compound & space group & theory & result & measured \\
\hline
bct tin & I4/mmm & DFT-PBEsol & calculated density 7.552 g/cc; average nearest-neighbor distance 3.251 Å; cell parameter a 3.570 Å; cell length c 4.095 Å; Sn-site bond length averaged over the 12 nearest neighbours 3.357 Å & a = 3.182, c = 5.831 Å (diffraction); Sn (white, tetragonal, I41/amd): density 7.31 g/cm³ (298 K) \\
ordered CdSe$_{0.75}$S$_{0.25}$ & Pm-3m & DFT-PBE & calculated density 6.543 g/cc; average nearest-neighbor distance 2.836 Å; cell parameter a 5.671 Å; Cd-site bond length averaged over the 6 nearest neighbours 2.836 Å & - \\
VSiCSn & R3m & rev-vdW-DF2 & calculated density 5.589 g/cc; average nearest-neighbor distance 2.134 Å; cell parameter a 3.077 Å; cell length c 22.80 Å; V-site bond length averaged over the 7 nearest neighbours 2.892 Å & - \\
ordered W$_{0.5}$Mo$_{0.5}$S$_2$ & P-3m1 & rev-vdW-DF2 & calculated density 6.305 g/cc; average nearest-neighbor distance 2.413 Å; cell parameter a 3.168 Å; cell length c 24.72 Å; S-site bond length averaged over the 3 nearest neighbours 2.413 Å & - \\
Ti$_2$CSn MAX phase & - & DFT-PBEsol & calculated density 6.465 g/cc; average nearest-neighbor distance 2.325 Å; cell parameter a 3.139 Å; cell length c 13.64 Å; C-site bond length averaged over the 6 nearest neighbours 2.122 Å & density 6.36 g/cm³ (211 MAX phase, theoretical density from lattice parameters), a = 3.163, c = 13.679 Å (211 MAX phase) \\
strontium magnesium fluoride & R-3m & DFT-PBEsol & calculated density 4.017 g/cc; average nearest-neighbor distance 2.190 Å; cell parameter a 3.871 Å; cell length c 17.95 Å; Mg-site bond length averaged over the 8 nearest neighbours 2.236 Å & SrMgF4 (Cmcm): density 3.9 g/cm³ (X-ray density, X-ray powder diffraction) \\
TaWNi$_3$Cu & R3m & DFT (LDA) & calculated density 13.89 g/cc; average nearest-neighbor distance 2.459 Å; cell parameter a 4.694 Å; cell length c 11.36 Å; Ni-site bond length averaged over the 6 nearest neighbours 2.341 Å & - \\
AgAlW₂O₈ & No. 15 & DFT-PBEsol & calculated density 7.832 g/cc; average nearest-neighbor distance 1.882 Å; cell parameter a 9.333 Å; lattice parameter b 11.49 Å; cell length c 4.987 Å; lattice parameter β (conventional cell) 90.92 ° & - \\